Simulation summary

Q: What does r²SCAN give for Nb3Mo (Cmcm)?
A: The λ is 0.778 and the electron MFP at 300 K is 4.574 nm.
Experiment gives Nb3Mo (alloy, Im-3m) an electron–phonon coupling constant of 0.573 (by McMillan's formula, McMillan formula).

Task: estimate the r²SCAN result for MgCuAl (Cmcm).
Answer: λ 0.304 and electron MFP at 300 K 16.49 nm

Q: What does r²SCAN give for Ca2RhSi (Amm2)?
A: The λ is 0.337 and the electron MFP at 300 K is 7.240 nm.

Task: estimate the r²SCAN result for NbTa2Mo (Fm-3m) (on the lattice of NbW2Mo).
Answer: λ 0.660 and electron MFP at 300 K 6.064 nm

Q: What does PBEsol give for Ta3Zn (Pm-3n) (remark: doubtful)?
A: The λ is 2.236 and the electron MFP at 300 K is 0.807 nm.

Task: estimate the PBEsol result for B2 ruthenium monoaluminide (Pm-3m) (+1% biaxial strain in the (110) plane, other dimensions held).
Answer: λ 0.370 and electron MFP at 300 K 8.470 nm

Q: What does PBEsol give for RuIr3 (Pm-3m)?
A: The λ is 0.428 and the electron MFP at 300 K is 8.110 nm.

Q: What does PBEsol give for VW (Pm-3m)?
A: The λ is 0.417 and the electron MFP at 300 K is 10.66 nm.

Q: What does r²SCAN give for TaMo3CN (Cm)?
A: The λ is 0.680 and the electron MFP at 300 K is 3.438 nm.

Task: estimate the PBEsol result for Ba2ZnSbO6 (Fm-3m) (remark: doubtful).
Answer: λ 0.396 and electron MFP at 300 K 1.901 nm

Task: estimate the r²SCAN result for L21 ScCu2In.
Answer: λ 0.290 and electron MFP at 300 K 10.21 nm

Task: estimate the r²SCAN result for Hf3Zr (Pmm2).
Answer: λ 0.408 and electron MFP at 300 K 4.988 nm